DFT results

We ran r2SCAN+rVV10 on NaMn(SCN)3·3H2O (P-3) and found that its atomic volume is 13.2 A^3/atom. In experiments on it, the volume is 14.11 Å³/atom (diffraction). We ran r2SCAN meta-GGA on Ni3Sr3Zn (No. 63) and found that its atomic volume is 22.6 A^3/atom. When Ag2AmBr8 (No. 12) is calculated with r2SCAN+rVV10, the atomic volume is 33.0 A^3/atom. When Cl6CuGeTl2 (No. 225) is calculated with r2SCAN meta-GGA, the atomic volume is 24.3 A^3/atom. We ran r2SCAN meta-GGA on PdScZn2 (No. 225) and found that its atomic volume is 15.4 A^3/atom. When Ce3EuO4Br4 (P4mm) is calculated with r2SCAN+rVV10, the atomic volume is 20.4 A^3/atom. When CaSe3Sr2 (No. 71) is calculated with r2SCAN+rVV10, the atomic volume is 28.9 A^3/atom. When NbRu2Sc (No. 225) is calculated with r2SCAN meta-GGA, the atomic volume is 15.9 A^3/atom. We ran r2SCAN+rVV10 on orthorhombic Cl3CsPb (No. 62) and found that its atomic volume is 34.6 A^3/atom. In the lab, Cl3CsPb (Pm-3m) shows a volume of 35.22 Å³/atom (diffraction). We ran r2SCAN meta-GGA on CsO4RbRu (No. 11) and found that its atomic volume is 21.0 A^3/atom. We ran r2SCAN meta-GGA on FeNaS3Ti (No. 11) and found that its atomic volume is 19.0 A^3/atom. We ran r2SCAN+rVV10 on C16H9BCl4F2N2O (No. 2) and found that its atomic volume is 12.1 A^3/atom.